[HSE06] Cu₂SiO₃ (Cmc2₁): net magnetic moment μ = 0.0 μ_B/atom
[HSE06+D3] CdZn₄O₅ (Cmc2₁): formation enthalpy = -1.4 eV atom⁻¹
[RPBE] Hf₂Zr₃N₄ (010) (C2/m) (remark: on (010), next to Hf and Zr): dissociation barrier of adsorbed CO (RPBE) = 0.30 eV, E_ads(dissociated CO, adjacent fragments, RPBE) = -3.16 eV
[r²SCAN] Fe₇Ga₃ (201̄) (C2/m): surface formation energy = 1.9 J/m²
[r²SCAN] Ni₃Pt₄ (103) (I4/mmm): surface formation energy = 2.1 J/m²
[r²SCAN] CuMg₃O₄ (I4/mmm): volume per atom = 9 Å³ per atom
[r2SCAN+D4] orthorhombic bismuth metasilicate (Cmc2₁): volume per atom = 14 Å³ per atom
[HSE06] AgZn3InS5 (P1): calculated minimum direct band gap = 2.44 eV, calculated electronic band gap E_g with SOC included = 2.44 eV
[r²SCAN] AgIrS₂ (100) (P2₁/m): surface formation energy = 0.7 J/m²
[r²SCAN] La₂Pt₃CuSi₄ (P4̄m2): density = 9.55 g/cm^3, signed distance to the hull of all other phases (positive above) = -16 meV/atom, E_coh = 5.81 eV atom⁻¹, N(E_F) = 0.40 per eV per atom
[r²SCAN] ZnMo₂O₄ (Ima2): density = 6.96 g/cm^3, signed distance to the hull of all other phases (positive above) = 67 meV/atom, E_coh = 5.23 eV atom⁻¹, N(E_F) = 0.08 per eV per atom
[r2SCAN+rVV10] magnesium monosulfide (MgS) (F4̄3m): volume per atom = 22 Å³ per atom [measured: MgS (Fm-3m): volume 17.61 Å³/atom (diffraction)]